Formation energy: theory against experiment

thorianite (ThO2). Calculations give -3.964 eV/atom with DFT (PBEsol), -4.342 eV/atom with DFT (LDA), -4.285 eV/atom with r²SCAN0, -4.076 eV/atom with PBE0 and -4.033 eV/atom with hybrid DFT (HSE06). Measurements give -1222 kJ/mol, or -4.222 eV/atom (formation enthalpy, 298 K) and -293.2 kcal/mol, or -4.238 eV/atom (formation enthalpy, face-centered cubic, 298 K).

FeSe (P63/mmc). Calculations give -0.076 eV/atom with MACE-MPA-0 (machine-learned potential), -0.116 eV/atom with rev-vdW-DF2 and -0.127 eV/atom with DFT (PBEsol). Experiment gives -75 kJ/mol, or -0.39 eV/atom (formation enthalpy, NiAs type, 298 K).

(NO2)ClO4 (C2/c). Calculations give 0.041 eV/atom with DFT (r2SCAN), -0.025 eV/atom with r²SCAN+rVV10 and -0.001 eV/atom with r²SCAN+D4. Measurements give 37 kJ/mol, or 0.0479 eV/atom (formation enthalpy, solid) and 8.7 kcal/mol, or 0.0472 eV/atom (formation enthalpy, solid, 298 K).

TmPO4 (I41/amd). Calculations give -3.153 eV/atom with DFT (PBEsol), -3.221 eV/atom with PBE0, -3.035 eV/atom with DFT (PBE), -3.017 eV/atom with revPBE+D3 and -3.206 eV/atom with hybrid DFT (HSE06). In the lab it is -1965 kJ/mol, or -3.394 eV/atom (formation enthalpy, powder, 298.15 K, oxide-melt solution calorimetry).

orthorhombic perovskite KNbO3. Calculations give -2.646 eV/atom with DFT (PBEsol), -2.777 eV/atom with DFT (r2SCAN), -2.549 eV/atom with DFT (PBE), -2.652 eV/atom with hybrid DFT (HSE06) and -2.948 eV/atom with DFT (LDA). Measurements give -1336 kJ/mol, or -2.769 eV/atom (formation enthalpy, orthorhombic perovskite, powder, 298 K, oxide melt solution calorimetry with thermochemical cycle).

antifluorite K2PtCl6 (Fm-3m). Calculations give -1.58 eV/atom with DFT (LDA), -1.265 eV/atom with DFT (PBE), -1.46 eV/atom with DFT (r2SCAN), -1.52 eV/atom with r²SCAN+rVV10 and -1.278 eV/atom with DFT (PBEsol). Experiment gives -1259 kJ/mol, or -1.45 eV/atom (formation enthalpy, 298.15 K), -299.5 kcal/mol, or -1.443 eV/atom (formation enthalpy, 298 K), -1239 kJ/mol, or -1.427 eV/atom (formation enthalpy, 298 K) and -1252 kJ/mol, or -1.442 eV/atom (formation enthalpy, cubic).

PtHg2 (P4/mmm). Calculations give 0.112 eV/atom with BEEF-vdW, 0.029 eV/atom with revPBE+D3, -0.137 eV/atom with DFT (LDA), -0.078 eV/atom with DFT (PBE) and -0.203 eV/atom with hybrid DFT (HSE06). In the lab it is -44.4 kJ/mol, or -0.1534 eV/atom (formation enthalpy, quoted) and -5.5 kcal/mol, or -0.0795 eV/atom (formation enthalpy).

hR6-CaSi2. Calculations give -0.431 eV/atom with DFT (r2SCAN), -0.386 eV/atom with DFT (PBE), -0.365 eV/atom with revPBE, -0.462 eV/atom with DFT (LDA) and -0.387 eV/atom with MACE-MPA-0 (machine-learned potential). Experiment gives -151 kJ/mol, or -0.5217 eV/atom (formation enthalpy) and -113.4 kJ/mol, or -0.3918 eV/atom (formation enthalpy, 6-layer polytype, powder, 298 K, Knudsen effusion mass spectrometry and microbalance).

Ag2GeS3 (Cmc21). Calculations give -0.237 eV/atom with DFT (PBEsol), -0.313 eV/atom with hybrid DFT (HSE06), -0.295 eV/atom with r²SCAN+D4, -0.336 eV/atom with vdW-DF2 and -0.384 eV/atom with LAK. Measurements give -198 kJ/mol, or -0.342 eV/atom (formation enthalpy, 298 K, EMF).

cotunnite-type EuCl2. Calculations give -2.838 eV/atom with r²SCAN+rVV10, -2.41 eV/atom with DFT (PBE) and -2.751 eV/atom with DFT (r2SCAN). Experiment gives -824 kJ/mol, or -2.85 eV/atom (formation enthalpy, 298 K), -195.8 kcal/mol, or -2.83 eV/atom (formation enthalpy, 298 K, solution calorimetry), -812 kJ/mol, or -2.81 eV/atom (formation enthalpy, orthorhombic) and -194 kcal/mol, or -2.8 eV/atom (formation enthalpy, 298 K).

LiBr·H2O (Cmcm). Calculations give -1.357 eV/atom with DFT (r2SCAN), -1.374 eV/atom with r²SCAN+rVV10, -1.335 eV/atom with SevenNet-0 (machine-learned potential), -1.368 eV/atom with DFT (PBEsol) and -1.37 eV/atom with PBE+D3. Measurements give -662.4 kJ/mol for LiH2BrO, or -1.373 eV/atom (formation enthalpy, powder, 298.15 K, National Bureau of Standards evaluation of thermochemical measurements).

vacancy-ordered double perovskite Cs2WBr6 (Fm-3m). Calculations give -1.12 eV/atom with DFT (PBE). Experiment gives -1132 kJ/mol, or -1.304 eV/atom (formation enthalpy, single crystal, 298 K).

Nd5Ir3 (P4/ncc). Calculations give -0.496 eV/atom with revTPSS and -0.693 eV/atom with DFT (r2SCAN). Measurements give -477.6 kJ/mol, or -0.6187 eV/atom (formation enthalpy, powder, direct synthesis calorimetry) and -478 kJ/mol, or -0.619 eV per atom (formation enthalpy, give or take 0.028, by direct synthesis calorimetry).

B1 AgCl. Calculations give -0.451 eV/atom with DFT (PBE), -0.418 eV/atom with DFT (PBEsol), -0.608 eV/atom with PBE0, -0.637 eV/atom with DFT (r2SCAN) and -0.507 eV/atom with DFT (LDA). Experiment gives -30.3 kcal/mol, or -0.657 eV/atom (formation enthalpy, 291 K), -127.07 kJ/mol, or -0.65849 eV/atom (formation enthalpy, 298.15 K), -126 kJ/mol, or -0.653 eV/atom (formation enthalpy, NaCl type) and -30.4 kcal/mol, or -0.659 eV/atom (formation enthalpy, 298 K).

Mg(ClO4)2·2H2O (C2/m). Calculations give -0.769 eV/atom with r²SCAN+D3 and -0.785 eV/atom with r²SCAN+rVV10. In the lab it is -291.3 kcal/mol for Mg(ClO4)2(H2O)2, or -0.7431 eV/atom (formation enthalpy, 298 K), -1218.2 kJ/mol for Mg(ClO4)2(H2O)2, or -0.74269 eV/atom (formation enthalpy, 298 K) and -1216.3 kJ/mol for Mg(ClO4)2(H2O)2, or -0.74154 eV/atom (formation enthalpy).

Na2Si2O5 (Pbcn). Calculations give -2.614 eV/atom with hybrid DFT (HSE06), -2.75 eV/atom with r²SCAN+rVV10 and -2.723 eV/atom with DFT (r2SCAN). Experiment gives -589.22 kcal/mol, or -2.839 eV/atom (formation enthalpy, α, 298 K, form stable above 951 K).